Relaxed structures from a DFT study of interstitial Ti in Ge (Fd-3m)

They can include metastable forms and reference structures, such as a clean host or a free molecule. Learned potentials proposed many of the starting structures, and made any amorphous part.

A periodic cell (Ge54Ti, charge -1, atomic moments summing to 0.7 μB), relaxed in r2SCAN with forces of up to 0.27 eV/Å left:
55
Lattice="8.5147 -8.5147 0 8.5147 0 8.5147 0 -8.5147 8.5147" pbc="T T T"
Ge 7.866 -6.367 2.059
Ge 5 -3.513 2.106
Ge 2.111 -0.669 2.065
Ge 9.263 -10.649 3.522
Ge 6.416 -7.739 3.515
Ge 3.581 -4.94 3.542
Ge 7.87 -9.163 4.895
Ge 10.764 -6.241 4.87
Ge 7.874 -3.489 4.947
Ge 5.016 -0.641 4.943
Ge 4.993 -6.355 4.967
Ge 2.164 -3.532 4.97
Ge 6.444 -10.602 6.308
Ge 9.331 -7.719 6.276
Ge 6.445 -4.914 6.342
Ge 9.273 -13.512 6.378
Ge 12.133 -10.615 6.351
Ge 3.532 -7.749 6.393
Ge 7.825 -12.07 7.726
Ge 4.963 -9.245 7.706
Ge 10.734 -9.137 7.716
Ge 13.534 -6.354 7.75
Ge 7.906 -6.326 7.713
Ge 5.093 -3.462 7.772
Ge 10.62 -3.489 7.787
Ge 2.102 -6.43 7.857
Ge 7.43 -1.051 8.103
Ge 6.55 -7.918 9.02
Ge 9.102 -16.432 9.114
Ge 12.191 -13.578 9.109
Ge 9.242 -10.556 9.069
Ge 6.416 -13.452 9.205
Ge 3.564 -10.616 9.212
Ge 12.105 -7.73 9.204
Ge 9.262 -4.938 9.233
Ge 14.074 -11.446 10.126
Ge 5.222 -6.616 10.466
Ge 10.592 -11.779 10.606
Ge 7.878 -9.228 10.598
Ge 10.661 -6.368 10.644
Ge 13.427 -9.159 10.69
Ge 7.812 -3.651 10.73
Ti 12.385 -13.178 11.609
Ge 12.139 -16.306 11.959
Ge 9.251 -13.374 11.969
Ge 6.426 -10.605 12.045
Ge 14.99 -13.726 12.09
Ge 9.211 -7.776 12.085
Ge 11.882 -10.346 12.198
Ge 13.434 -11.885 13.434
Ge 10.476 -9.137 13.645
Ge 7.8 -6.498 13.585
Ge 12.118 -13.369 14.923
Ge 14.958 -16.428 15.034
Ge 9.088 -10.571 15.047

A periodic cell (Ge128Ti, atomic moments summing to 1.5 μB), relaxed in r2SCAN:
129
Lattice="11.353 -11.353 0 11.353 0 11.353 0 -11.353 11.353" pbc="T T T"
Ge 10.645 -9.221 2.135
Ge 7.81 -6.385 2.135
Ge 4.966 -3.547 2.13
Ge 2.13 -0.712 2.13
Ge 12.059 -13.482 3.556
Ge 9.225 -10.642 3.555
Ge 6.39 -7.808 3.554
Ge 3.549 -4.972 3.557
Ge 4.924 -0.753 4.919
Ge 10.642 -12.062 4.972
Ge 7.808 -9.224 4.971
Ge 13.478 -9.217 4.966
Ge 4.971 -6.389 4.97
Ge 10.649 -6.382 4.963
Ge 2.125 -3.553 4.969
Ge 7.813 -3.551 4.965
Ge 12.064 -16.317 6.404
Ge 9.22 -13.484 6.391
Ge 14.889 -13.494 6.403
Ge 6.384 -10.647 6.388
Ge 12.063 -10.639 6.391
Ge 3.55 -7.811 6.39
Ge 9.229 -7.801 6.389
Ge 6.392 -4.967 6.39
Ge 10.641 -14.897 7.809
Ge 7.803 -12.062 7.805
Ge 13.478 -12.059 7.808
Ge 4.971 -9.227 7.805
Ge 10.643 -9.222 7.806
Ge 16.289 -9.22 7.796
Ge 2.134 -6.388 7.805
Ge 7.809 -6.387 7.806
Ge 13.477 -6.383 7.799
Ge 4.973 -3.55 7.806
Ge 10.647 -3.552 7.799
Ge 7.81 -0.738 7.796
Ge 12.078 -19.157 9.239
Ge 9.228 -16.309 9.243
Ge 14.905 -16.324 9.227
Ge 6.388 -13.485 9.23
Ge 12.059 -13.48 9.23
Ge 17.739 -13.479 9.233
Ge 3.55 -10.644 9.229
Ge 9.225 -10.646 9.229
Ge 14.902 -10.645 9.233
Ge 6.386 -7.806 9.23
Ge 12.063 -7.802 9.226
Ge 9.227 -4.966 9.226
Ge 10.646 -17.74 10.64
Ge 7.814 -14.89 10.645
Ge 13.485 -14.9 10.633
Ge 4.972 -12.061 10.642
Ge 10.644 -12.065 10.642
Ge 16.321 -12.062 10.643
Ge 2.143 -9.218 10.643
Ge 7.805 -9.227 10.64
Ge 13.478 -9.226 10.638
Ge 4.968 -6.385 10.641
Ge 10.641 -6.388 10.643
Ge 7.804 -3.551 10.638
Ge 13.481 -3.549 10.647
Ge 19.159 -9.221 10.681
Ge 16.271 -6.34 10.693
Ge 10.693 -0.757 10.693
Ge 12.078 -21.979 12.076
Ge 14.903 -19.157 12.068
Ge 9.234 -19.149 12.072
Ge 6.402 -16.307 12.075
Ge 12.067 -16.318 12.06
Ge 17.739 -16.32 12.06
Ge 3.552 -13.479 12.064
Ge 9.226 -13.484 12.068
Ge 14.901 -13.484 12.062
Ge 20.564 -13.495 12.081
Ge 17.733 -10.652 12.071
Ge 6.387 -10.644 12.068
Ge 12.062 -10.646 12.059
Ge 9.222 -7.809 12.065
Ge 14.887 -7.821 12.082
Ge 12.059 -4.972 12.068
Ge 13.485 -17.735 13.474
Ge 10.649 -14.901 13.474
Ge 16.325 -14.898 13.475
Ge 7.813 -12.061 13.47
Ge 13.486 -12.059 13.474
Ge 19.156 -12.061 13.489
Ge 4.97 -9.219 13.472
Ge 10.647 -9.229 13.473
Ge 16.323 -9.229 13.488
Ge 7.803 -6.383 13.474
Ge 13.474 -6.389 13.49
Ge 10.642 -3.556 13.489
Ge 14.894 -21.98 14.893
Ge 12.065 -19.15 14.902
Ge 17.725 -19.148 14.886
Ge 9.233 -16.318 14.903
Ge 14.899 -16.313 14.896
Ge 20.559 -16.32 14.905
Ge 6.403 -13.489 14.892
Ge 12.07 -13.485 14.895
Ge 17.733 -13.479 14.907
Ge 9.238 -10.662 14.884
Ge 14.904 -10.65 14.906
Ge 12.063 -7.825 14.905
Ge 7.806 -9.229 16.22
Ge 16.316 -17.735 16.311
Ge 13.489 -14.895 16.316
Ge 19.15 -14.899 16.319
Ge 10.65 -12.068 16.312
Ge 16.316 -12.067 16.319
Ge 13.486 -9.232 16.319
Ge 10.665 -6.365 16.294
Ge 17.697 -22.037 17.64
Ge 14.898 -19.146 17.734
Ge 20.611 -19.129 17.692
Ge 12.067 -16.315 17.736
Ge 17.717 -16.309 17.736
Ge 9.235 -13.484 17.734
Ge 12.079 -10.669 17.735
Ge 14.901 -13.485 17.752
Ti 19.173 -20.564 19.14
Ge 19.147 -17.656 19.155
Ge 16.322 -14.893 19.155
Ge 13.494 -12.064 19.155
Ge 10.729 -9.239 19.152
Ge 20.669 -22.051 20.636
Ge 17.684 -19.065 20.634
Ge 14.892 -16.309 20.567
Ge 12.074 -13.491 20.567

A periodic cell (Ge128Ti, charge +2, atomic moments summing to 1.5 μB), relaxed in r2SCAN:
129
Lattice="11.353 -11.353 0 11.353 0 11.353 0 -11.353 11.353" pbc="T T T"
Ge 10.639 -9.227 2.134
Ge 7.806 -6.397 2.132
Ge 4.958 -3.539 2.134
Ge 2.133 -0.717 2.129
Ge 12.059 -13.478 3.545
Ge 9.22 -10.641 3.546
Ge 6.389 -7.81 3.548
Ge 3.552 -4.971 3.548
Ge 4.91 -0.759 4.919
Ge 10.642 -12.061 4.96
Ge 7.806 -9.226 4.965
Ge 13.468 -9.226 4.959
Ge 4.97 -6.39 4.962
Ge 10.642 -6.388 4.963
Ge 7.806 -3.565 4.958
Ge 2.129 -3.548 4.956
Ge 12.079 -16.305 6.403
Ge 9.22 -13.473 6.379
Ge 14.885 -13.498 6.402
Ge 6.385 -10.644 6.377
Ge 12.053 -10.64 6.38
Ge 3.556 -7.81 6.38
Ge 9.223 -7.805 6.377
Ge 6.389 -4.976 6.38
Ge 10.643 -14.886 7.797
Ge 7.805 -12.056 7.797
Ge 13.467 -12.062 7.797
Ge 4.973 -9.226 7.799
Ge 10.636 -9.224 7.798
Ge 16.264 -9.203 7.816
Ge 2.146 -6.387 7.798
Ge 7.806 -6.393 7.799
Ge 13.469 -6.387 7.803
Ge 4.968 -3.565 7.798
Ge 10.647 -3.562 7.804
Ge 7.817 -0.791 7.808
Ge 12.086 -19.139 9.237
Ge 9.242 -16.306 9.232
Ge 14.901 -16.32 9.227
Ge 6.388 -13.473 9.214
Ge 12.063 -13.482 9.228
Ge 17.719 -13.505 9.237
Ge 14.887 -10.66 9.232
Ge 3.555 -10.641 9.216
Ge 9.223 -10.643 9.216
Ge 6.386 -7.805 9.216
Ge 12.053 -7.808 9.215
Ge 9.222 -4.974 9.215
Ge 10.649 -17.738 10.642
Ge 7.803 -14.89 10.635
Ge 13.483 -14.902 10.641
Ge 4.969 -12.062 10.636
Ge 10.641 -12.061 10.635
Ge 16.318 -12.068 10.641
Ge 2.143 -9.228 10.64
Ge 7.806 -9.225 10.631
Ge 13.47 -9.224 10.636
Ge 4.97 -6.389 10.635
Ge 10.642 -6.388 10.636
Ge 7.808 -3.562 10.64
Ge 19.15 -9.217 10.655
Ge 16.234 -6.301 10.739
Ge 13.478 -3.544 10.652
Ge 10.704 -0.771 10.721
Ge 6.388 -10.641 12.048
Ge 9.222 -7.807 12.049
Ge 12.082 -21.976 12.079
Ge 9.235 -19.152 12.056
Ge 14.9 -19.149 12.054
Ge 6.411 -16.295 12.086
Ge 12.064 -16.317 12.058
Ge 17.729 -16.32 12.054
Ge 3.552 -13.475 12.054
Ge 9.232 -13.484 12.054
Ge 14.898 -13.483 12.058
Ge 20.555 -13.502 12.08
Ge 12.063 -10.653 12.054
Ge 17.731 -10.654 12.056
Ge 14.876 -7.832 12.085
Ge 12.057 -4.972 12.054
Ge 13.481 -17.739 13.474
Ge 10.645 -14.903 13.474
Ge 16.319 -14.901 13.474
Ge 7.804 -12.066 13.462
Ge 13.483 -12.065 13.474
Ge 19.157 -12.06 13.487
Ge 4.964 -9.227 13.462
Ge 10.646 -9.223 13.463
Ge 16.328 -9.228 13.487
Ge 7.807 -6.383 13.462
Ge 13.474 -6.377 13.486
Ge 10.651 -3.552 13.482
Ge 14.889 -21.978 14.884
Ge 12.059 -19.149 14.892
Ge 17.716 -19.135 14.87
Ge 9.233 -16.325 14.889
Ge 14.895 -16.315 14.887
Ge 20.559 -16.308 14.883
Ge 6.405 -13.488 14.89
Ge 12.068 -13.487 14.887
Ge 17.728 -13.48 14.893
Ge 9.248 -10.667 14.873
Ge 14.904 -10.654 14.891
Ge 12.069 -7.823 14.889
Ge 7.804 -9.225 16.231
Ge 16.312 -17.732 16.306
Ge 13.482 -14.902 16.312
Ge 19.159 -14.888 16.312
Ge 10.654 -12.073 16.308
Ge 16.321 -12.063 16.317
Ge 13.498 -9.225 16.311
Ge 10.693 -6.329 16.271
Ge 17.7 -22.055 17.666
Ge 14.884 -19.14 17.715
Ge 20.635 -19.119 17.666
Ge 12.063 -16.32 17.724
Ge 17.721 -16.304 17.715
Ge 9.246 -13.506 17.711
Ge 14.899 -13.484 17.725
Ge 12.087 -10.666 17.712
Ti 19.153 -20.571 19.189
Ge 19.137 -17.683 19.17
Ge 16.32 -14.889 19.156
Ge 13.495 -12.067 19.158
Ge 10.725 -9.236 19.161
Ge 20.677 -22.096 20.604
Ge 17.626 -19.046 20.646
Ge 14.879 -16.3 20.555
Ge 12.073 -13.493 20.559

A periodic cell (Ge128Ti, charge +1, atomic moments summing to 2.1 μB), relaxed in r2SCAN:
129
Lattice="11.353 -11.353 0 11.353 0 11.353 0 -11.353 11.353" pbc="T T T"
Ge 10.644 -9.223 2.141
Ge 7.807 -6.388 2.14
Ge 4.964 -3.549 2.131
Ge 2.131 -0.713 2.132
Ge 12.06 -13.479 3.551
Ge 9.222 -10.641 3.552
Ge 6.388 -7.807 3.552
Ge 3.55 -4.969 3.551
Ge 4.917 -0.76 4.917
Ge 10.642 -12.062 4.97
Ge 7.806 -9.226 4.974
Ge 13.471 -9.223 4.969
Ge 4.969 -6.388 4.97
Ge 10.641 -6.387 4.969
Ge 7.807 -3.558 4.971
Ge 2.129 -3.548 4.966
Ge 12.074 -16.307 6.404
Ge 9.221 -13.477 6.388
Ge 14.889 -13.493 6.403
Ge 6.385 -10.644 6.386
Ge 12.057 -10.643 6.388
Ge 3.553 -7.807 6.388
Ge 9.225 -7.805 6.387
Ge 6.387 -4.972 6.389
Ge 10.643 -14.891 7.809
Ge 7.805 -12.06 7.808
Ge 13.473 -12.062 7.809
Ge 4.971 -9.227 7.809
Ge 10.641 -9.225 7.808
Ge 16.264 -9.224 7.808
Ge 2.14 -6.387 7.808
Ge 7.806 -6.391 7.808
Ge 13.471 -6.385 7.804
Ge 4.969 -3.558 7.809
Ge 10.644 -3.557 7.806
Ge 7.807 -0.763 7.809
Ge 12.075 -19.145 9.238
Ge 9.238 -16.307 9.239
Ge 14.9 -16.319 9.229
Ge 6.388 -13.479 9.224
Ge 12.062 -13.481 9.229
Ge 17.727 -13.492 9.236
Ge 14.889 -10.655 9.237
Ge 3.551 -10.644 9.223
Ge 9.223 -10.643 9.224
Ge 6.386 -7.806 9.225
Ge 12.058 -7.805 9.223
Ge 9.222 -4.97 9.223
Ge 10.648 -17.736 10.649
Ge 7.808 -14.892 10.647
Ge 13.481 -14.902 10.645
Ge 4.969 -12.063 10.644
Ge 10.642 -12.062 10.642
Ge 16.316 -12.067 10.648
Ge 2.139 -9.224 10.645
Ge 7.805 -9.226 10.643
Ge 13.473 -9.225 10.645
Ge 4.968 -6.388 10.642
Ge 10.641 -6.388 10.643
Ge 7.805 -3.557 10.645
Ge 19.16 -9.226 10.701
Ge 16.268 -6.335 10.697
Ge 13.482 -3.549 10.65
Ge 10.697 -0.762 10.698
Ge 12.076 -21.98 12.077
Ge 14.902 -19.152 12.061
Ge 9.237 -19.146 12.075
Ge 6.402 -16.308 12.076
Ge 12.065 -16.318 12.065
Ge 17.732 -16.32 12.059
Ge 3.55 -13.479 12.062
Ge 9.231 -13.481 12.062
Ge 14.897 -13.484 12.064
Ge 20.561 -13.494 12.076
Ge 17.726 -10.656 12.074
Ge 6.387 -10.643 12.059
Ge 12.061 -10.649 12.06
Ge 9.222 -7.807 12.059
Ge 14.888 -7.821 12.076
Ge 12.06 -4.97 12.061
Ge 13.483 -17.74 13.482
Ge 10.645 -14.902 13.483
Ge 16.319 -14.901 13.481
Ge 7.808 -12.064 13.473
Ge 13.482 -12.064 13.481
Ge 19.156 -12.063 13.492
Ge 4.969 -9.222 13.473
Ge 10.643 -9.227 13.473
Ge 16.321 -9.227 13.493
Ge 7.803 -6.385 13.472
Ge 13.482 -6.383 13.485
Ge 10.648 -3.549 13.484
Ge 14.889 -21.978 14.889
Ge 12.061 -19.151 14.902
Ge 17.727 -19.144 14.889
Ge 9.228 -16.319 14.901
Ge 14.898 -16.317 14.897
Ge 20.56 -16.307 14.888
Ge 6.402 -13.494 14.889
Ge 12.065 -13.484 14.897
Ge 17.732 -13.481 14.899
Ge 9.236 -10.656 14.889
Ge 14.901 -10.65 14.901
Ge 12.075 -7.823 14.889
Ge 16.316 -17.736 16.317
Ge 13.482 -14.902 16.319
Ge 19.156 -14.891 16.32
Ge 10.648 -12.067 16.317
Ge 16.322 -12.063 16.323
Ge 7.806 -9.224 16.265
Ge 13.493 -9.227 16.322
Ge 10.696 -6.334 16.268
Ge 17.674 -22.06 17.676
Ge 14.888 -19.145 17.726
Ge 20.644 -19.09 17.675
Ge 12.06 -16.318 17.731
Ge 17.725 -16.307 17.726
Ge 9.236 -13.492 17.727
Ge 14.901 -13.483 17.732
Ge 12.074 -10.656 17.727
Ti 19.163 -20.573 19.163
Ge 19.159 -17.679 19.162
Ge 16.32 -14.892 19.159
Ge 13.492 -12.065 19.158
Ge 10.702 -9.225 19.162
Ge 20.645 -22.062 20.646
Ge 17.674 -19.091 20.644
Ge 14.887 -16.307 20.561
Ge 12.075 -13.495 20.562

A periodic cell (Ge54Ti, charge +3, net moment 1 μB), relaxed in HSE06:
55
Lattice="8.5147 -8.5147 0 8.5147 0 8.5147 0 -8.5147 8.5147" pbc="T T T"
Ge 7.792 -6.393 2.136
Ge 4.96 -3.559 2.135
Ge 2.057 -0.779 2.076
Ge 9.22 -10.648 3.603
Ge 6.382 -7.802 3.554
Ge 3.553 -4.97 3.554
Ge 4.967 -6.386 4.948
Ge 7.792 -9.212 4.959
Ge 10.587 -6.384 4.976
Ge 2.144 -3.56 4.959
Ge 7.79 -3.563 4.961
Ge 4.97 -0.765 4.973
Ge 9.235 -13.456 6.415
Ge 6.412 -10.635 6.414
Ge 12.037 -10.647 6.414
Ge 3.559 -7.796 6.371
Ge 9.217 -7.831 6.414
Ge 6.376 -4.977 6.371
Ge 7.815 -12.053 7.814
Ge 4.963 -9.21 7.776
Ge 10.63 -9.237 7.817
Ge 2.145 -6.391 7.777
Ge 7.791 -6.381 7.776
Ge 4.971 -3.56 7.774
Ge 13.48 -6.388 7.866
Ge 10.565 -3.476 7.888
Ge 7.877 -0.789 7.889
Ge 9.235 -16.269 9.226
Ge 6.409 -13.459 9.238
Ge 12.04 -13.458 9.203
Ge 14.849 -10.659 9.231
Ge 3.599 -10.632 9.227
Ge 9.223 -10.646 9.247
Ge 6.409 -7.828 9.204
Ge 12.038 -7.831 9.238
Ge 9.211 -5.019 9.231
Ge 4.966 -6.387 10.548
Ge 10.643 -12.063 10.636
Ge 7.806 -9.225 10.636
Ge 13.488 -9.213 10.649
Ge 7.863 -3.493 10.595
Ge 10.657 -6.381 10.65
Ge 12.022 -16.363 11.956
Ge 9.216 -13.466 12.043
Ge 14.937 -13.443 11.985
Ge 6.404 -10.652 12.042
Ge 12.043 -10.633 12.041
Ge 9.233 -7.822 12.042
Ti 13.466 -14.916 13.538
Ge 13.476 -11.997 13.487
Ge 10.658 -9.209 13.474
Ge 7.87 -6.391 13.491
Ge 9.224 -10.644 14.845
Ge 14.996 -16.398 14.955
Ge 11.99 -13.382 14.955

A periodic cell (Ge54Ti, charge +2, net moment 2 μB), relaxed in HSE06:
55
Lattice="8.5147 -8.5147 0 8.5147 0 8.5147 0 -8.5147 8.5147" pbc="T T T"
Ge 7.791 -6.382 2.132
Ge 4.97 -3.562 2.132
Ge 2.081 -0.755 2.088
Ge 9.223 -10.645 3.589
Ge 6.382 -7.801 3.552
Ge 3.552 -4.971 3.552
Ge 7.793 -9.216 4.96
Ge 4.967 -6.386 4.954
Ge 10.588 -6.368 4.976
Ge 2.139 -3.559 4.96
Ge 7.799 -3.554 4.962
Ge 4.982 -0.766 4.971
Ge 9.233 -13.465 6.403
Ge 12.044 -10.651 6.403
Ge 6.402 -10.639 6.402
Ge 3.553 -7.801 6.377
Ge 9.216 -7.824 6.403
Ge 6.381 -4.972 6.376
Ge 7.809 -12.059 7.801
Ge 4.966 -9.215 7.782
Ge 10.637 -9.23 7.802
Ge 2.14 -6.387 7.782
Ge 7.793 -6.387 7.781
Ge 13.478 -6.387 7.819
Ge 4.967 -3.558 7.781
Ge 10.576 -3.48 7.898
Ge 7.869 -0.773 7.897
Ge 9.238 -16.273 9.239
Ge 6.396 -13.471 9.221
Ge 12.045 -13.463 9.211
Ge 14.854 -10.658 9.239
Ge 3.594 -10.629 9.24
Ge 9.223 -10.645 9.227
Ge 6.404 -7.825 9.211
Ge 12.049 -7.818 9.223
Ge 9.211 -5.014 9.238
Ge 10.639 -12.059 10.631
Ge 7.81 -9.229 10.63
Ge 13.478 -9.212 10.647
Ge 4.967 -6.387 10.562
Ge 10.656 -6.391 10.647
Ge 7.852 -3.503 10.599
Ge 12.019 -16.365 11.99
Ge 9.217 -13.462 12.048
Ge 14.948 -13.439 11.99
Ge 6.406 -10.652 12.047
Ge 12.043 -10.637 12.048
Ge 9.232 -7.827 12.049
Ti 13.48 -14.901 13.521
Ge 13.466 -12.011 13.486
Ge 10.65 -9.22 13.477
Ge 7.862 -6.404 13.489
Ge 15.006 -16.426 14.949
Ge 9.223 -10.641 14.879
Ge 11.957 -13.372 14.953

A periodic cell (Ge54Ti, charge +1, net moment 3 μB), relaxed in HSE06:
55
Lattice="8.5147 -8.5147 0 8.5147 0 8.5147 0 -8.5147 8.5147" pbc="T T T"
Ge 7.8 -6.379 2.135
Ge 4.974 -3.552 2.136
Ge 2.081 -0.758 2.074
Ge 9.224 -10.644 3.583
Ge 6.383 -7.803 3.553
Ge 3.55 -4.97 3.553
Ge 7.795 -9.218 4.968
Ge 4.966 -6.386 4.96
Ge 10.599 -6.381 4.956
Ge 2.137 -3.556 4.968
Ge 7.796 -3.555 4.956
Ge 4.971 -0.747 4.955
Ge 9.225 -13.473 6.4
Ge 6.394 -10.646 6.399
Ge 12.054 -10.641 6.398
Ge 3.551 -7.803 6.386
Ge 9.223 -7.814 6.399
Ge 6.382 -4.97 6.386
Ge 7.808 -12.061 7.804
Ge 4.972 -9.219 7.789
Ge 10.64 -9.226 7.804
Ge 2.136 -6.382 7.79
Ge 7.796 -6.392 7.79
Ge 4.96 -3.555 7.789
Ge 10.594 -3.502 7.849
Ge 7.852 -0.759 7.849
Ge 13.484 -6.385 7.864
Ge 9.224 -16.287 9.228
Ge 6.401 -13.466 9.239
Ge 12.053 -13.474 9.221
Ge 3.581 -10.645 9.227
Ge 9.224 -10.643 9.23
Ge 14.865 -10.644 9.228
Ge 6.393 -7.815 9.221
Ge 12.049 -7.82 9.238
Ge 9.223 -5.002 9.228
Ge 10.642 -12.062 10.632
Ge 7.806 -9.225 10.632
Ge 4.966 -6.387 10.592
Ge 7.849 -3.503 10.591
Ge 13.473 -9.221 10.651
Ge 10.648 -6.395 10.65
Ge 11.996 -16.381 11.992
Ge 14.965 -13.422 11.994
Ge 9.223 -13.466 12.058
Ge 6.4 -10.641 12.058
Ge 12.048 -10.647 12.06
Ge 9.225 -7.822 12.06
Ti 13.482 -14.901 13.47
Ge 13.479 -12.025 13.471
Ge 10.652 -9.218 13.472
Ge 7.849 -6.39 13.472
Ge 9.224 -10.644 14.871
Ge 14.965 -16.38 14.975
Ge 12.001 -13.419 14.974

A periodic cell (Ge54Ti, net moment 2 μB), relaxed in HSE06:
55
Lattice="8.5147 -8.5147 0 8.5147 0 8.5147 0 -8.5147 8.5147" pbc="T T T"
Ge 7.799 -6.374 2.139
Ge 4.978 -3.553 2.138
Ge 2.085 -0.754 2.091
Ge 9.208 -10.658 3.576
Ge 6.381 -7.809 3.555
Ge 3.543 -4.971 3.553
Ge 7.798 -9.221 4.976
Ge 4.962 -6.39 4.964
Ge 10.63 -6.369 4.955
Ge 2.134 -3.552 4.975
Ge 7.799 -3.55 4.957
Ge 4.982 -0.714 4.952
Ge 9.223 -13.489 6.394
Ge 6.377 -10.649 6.395
Ge 12.067 -10.629 6.386
Ge 3.543 -7.808 6.395
Ge 9.234 -7.803 6.389
Ge 6.383 -4.969 6.388
Ge 7.801 -12.067 7.791
Ge 4.973 -9.22 7.795
Ge 10.645 -9.223 7.798
Ge 2.135 -6.378 7.798
Ge 7.804 -6.396 7.789
Ge 13.48 -6.382 7.825
Ge 4.957 -3.547 7.788
Ge 10.591 -3.515 7.861
Ge 7.838 -0.76 7.861
Ge 9.223 -16.29 9.237
Ge 6.391 -13.475 9.228
Ge 12.056 -13.476 9.221
Ge 14.858 -10.652 9.248
Ge 3.577 -10.645 9.234
Ge 9.222 -10.647 9.219
Ge 6.392 -7.818 9.217
Ge 12.058 -7.811 9.226
Ge 9.213 -5.006 9.248
Ge 10.643 -12.059 10.628
Ge 7.809 -9.227 10.628
Ge 4.962 -6.398 10.567
Ge 10.646 -6.411 10.649
Ge 7.808 -3.541 10.618
Ge 13.456 -9.222 10.652
Ge 12.011 -16.363 11.983
Ge 14.934 -13.464 12.029
Ge 9.23 -13.463 12.065
Ge 6.4 -10.634 12.065
Ge 12.031 -10.643 12.072
Ge 9.235 -7.844 12.068
Ge 13.457 -11.986 13.449
Ge 7.893 -6.418 13.448
Ti 13.513 -14.875 13.455
Ge 10.647 -9.227 13.478
Ge 9.221 -10.646 14.89
Ge 15.007 -16.365 14.957
Ge 12.015 -13.373 14.956

A periodic cell (Ge54Ti, charge -1, net moment 1 μB), relaxed in HSE06:
55
Lattice="8.5147 -8.5147 0 8.5147 0 8.5147 0 -8.5147 8.5147" pbc="T T T"
Ge 7.79 -6.35 2.135
Ge 4.976 -3.569 2.111
Ge 2.122 -0.691 2.158
Ge 9.214 -10.647 3.58
Ge 6.386 -7.808 3.551
Ge 3.544 -4.968 3.553
Ge 5.041 -0.813 4.899
Ge 7.796 -9.22 4.987
Ge 4.966 -6.387 4.965
Ge 10.644 -6.301 5.005
Ge 2.129 -3.554 4.981
Ge 7.817 -3.543 4.962
Ge 9.211 -13.506 6.383
Ge 6.36 -10.662 6.389
Ge 12.085 -10.632 6.373
Ge 3.539 -7.81 6.391
Ge 9.243 -7.787 6.383
Ge 6.392 -4.963 6.391
Ge 13.428 -6.304 7.691
Ge 7.792 -12.079 7.787
Ge 4.966 -9.227 7.795
Ge 10.673 -9.206 7.779
Ge 2.126 -6.377 7.795
Ge 7.809 -6.393 7.794
Ge 4.956 -3.547 7.791
Ge 10.518 -3.425 7.913
Ge 7.804 -0.722 7.902
Ge 6.35 -13.5 9.187
Ge 12.053 -13.475 9.21
Ge 9.242 -10.648 9.182
Ge 6.4 -7.824 9.204
Ge 12.103 -7.768 9.177
Ge 9.233 -16.276 9.267
Ge 14.855 -10.669 9.273
Ge 3.561 -10.606 9.276
Ge 9.191 -4.989 9.274
Ge 4.981 -6.384 10.526
Ge 10.644 -12.056 10.625
Ge 7.826 -9.241 10.603
Ge 13.449 -9.215 10.646
Ge 10.67 -6.405 10.621
Ge 7.778 -3.568 10.677
Ge 12.103 -16.324 12.024
Ge 14.902 -13.538 12.05
Ge 6.429 -10.68 12.019
Ge 9.265 -7.848 12.026
Ge 9.245 -13.461 12.081
Ge 12.051 -10.667 12.087
Ge 7.912 -6.467 13.436
Ti 13.531 -14.956 13.513
Ge 13.415 -12.064 13.517
Ge 10.643 -9.239 13.476
Ge 15.038 -16.478 14.851
Ge 9.164 -10.582 14.917
Ge 11.897 -13.311 15.038

A periodic cell (Ge54Ti, charge +4), relaxed in HSE06:
55
Lattice="8.5147 -8.5147 0 8.5147 0 8.5147 0 -8.5147 8.5147" pbc="T T T"
Ge 7.793 -6.4 2.138
Ge 4.954 -3.559 2.137
Ge 2.056 -0.781 2.066
Ge 9.225 -10.643 3.609
Ge 6.382 -7.803 3.553
Ge 3.552 -4.969 3.553
Ge 4.967 -6.385 4.943
Ge 7.79 -9.211 4.959
Ge 10.569 -6.393 4.976
Ge 2.143 -3.562 4.959
Ge 7.784 -3.569 4.966
Ge 4.961 -0.783 4.973
Ge 9.237 -13.448 6.423
Ge 12.025 -10.655 6.424
Ge 6.42 -10.634 6.421
Ge 3.564 -7.79 6.369
Ge 9.209 -7.841 6.425
Ge 6.371 -4.981 6.37
Ge 7.822 -12.048 7.823
Ge 4.962 -9.207 7.772
Ge 10.622 -9.244 7.827
Ge 2.148 -6.394 7.775
Ge 7.785 -6.378 7.777
Ge 4.972 -3.565 7.774
Ge 13.48 -6.389 7.906
Ge 10.567 -3.472 7.883
Ge 7.882 -0.787 7.884
Ge 9.236 -16.262 9.217
Ge 12.033 -13.452 9.204
Ge 6.421 -13.449 9.247
Ge 14.842 -10.654 9.218
Ge 3.608 -10.631 9.217
Ge 6.414 -7.835 9.205
Ge 12.025 -7.841 9.248
Ge 9.215 -5.024 9.218
Ge 9.221 -10.646 9.26
Ge 4.965 -6.388 10.544
Ge 10.64 -12.063 10.643
Ge 7.806 -9.226 10.643
Ge 7.879 -3.476 10.578
Ge 13.494 -9.215 10.652
Ge 10.654 -6.373 10.654
Ge 12.024 -16.361 11.969
Ge 9.21 -13.464 12.038
Ge 14.945 -13.438 11.968
Ge 6.407 -10.658 12.036
Ge 12.041 -10.63 12.036
Ge 9.237 -7.824 12.038
Ti 13.478 -14.903 13.538
Ge 13.485 -11.994 13.485
Ge 10.666 -9.203 13.479
Ge 7.875 -6.384 13.49
Ge 9.226 -10.642 14.824
Ge 14.966 -16.386 14.946
Ge 12.003 -13.412 14.945
